Q: What does GGA-PBEsol give for Co2Ni3Cu2 (Cm, #8)?
A: The calculated energy gap is 0.00 eV.

Task: estimate the GGA-PBE result for Tm5DyMn6Si6 (Imm2).
Answer: cell length a 4.118 Å, cell length b 20.64 Å and unit-cell parameter c 7.518 Å

Task: estimate the HSEsol result for a two-dimensional structure of Ga2Sb2S3Te3 (in the unit cell of Sc2Sb2S3Te3).
Answer: calculated direct gap Eg,dir 0.796 eV

Q: What does MACE-MPA-0 (machine-learned potential) give for SnSSe (Cm, #8)?
A: The cell volume per atom is 25.9 Å³/atom.

Q: What does r2SCAN+rVV10 give for VSnS4 (P3m1, #156)?
A: The largest atomic spin magnetic moment is 1.278 μB.

Task: estimate the GGA-PBEsol result for Cr3Ge (Pm-3m, #221) ((111)-plane biaxial strain: -1.5%).
Answer: cell length a 3.603 Å, calculated density 8.124 g/cc, mean nearest-neighbour distance 2.519 Å, shortest Cr–X distance (X in the first shell) 2.519 Å, longest Cr bond length in the first coordination shell 2.576 Å and out-of-plane strain ε⊥ for the (111) orientation 1.840 %
When unstrained Cr3Ge (cubic, Pm-3n) is measured, the density is 7.68 g/cm³.

Task: estimate the GGA-PBE result for Au2In3Sb (R3m) (-2.25% biaxial strain in the (0001) plane).
Answer: near-Fermi-level density of states (DOS, window half-width ≈ 0.2 eV) 0.403 states/eV per atom and mean in-plane stress σ∥ (positive = tensile) -1.292 GPa

Q: What does GGA-PBEsol give for Mn2CoNi2 (I4mm) (remark: doubtful)?
A: The calculated density is 9.191 g/cc, the mean nearest-neighbour distance is 2.432 Å, the cell length a is 2.436 Å, the unit-cell parameter c is 17.43 Å and the average Mn-site bond length (12 nearest neighbors) is 2.441 Å.

Task: estimate the MACE-MPA-0 (machine-learned potential) result for Zr2VRu3Si3 (Amm2) (+2.4% biaxial strain in the (001) plane).
Answer: E_strain 15.70 meV/atom and mean in-plane stress σ∥ (positive = tensile) 6.542 GPa

Q: What does AM05 give for H4CoO2BrCl (Cm) (spins ferromagnetic)?
A: The net spin moment is 0.33 μB per atom.

Task: estimate the HSE06 hybrid DFT result for MnTe (manganese telluride) (P63/mmc, #194) (at 6 GPa).
Answer: largest atomic spin magnetic moment 4.081 μB
As measured, MnTe (P63/mmc) has an ordered moment of 4.62 μB (for Mn, at 2 K, by neutron diffraction, on a single crystal).

Task: estimate the HSE06@PBE result for Na2GeO3 (sodium germanate) (Cmc21, #36) (at 10 GPa).
Answer: calculated energy gap 5.39 eV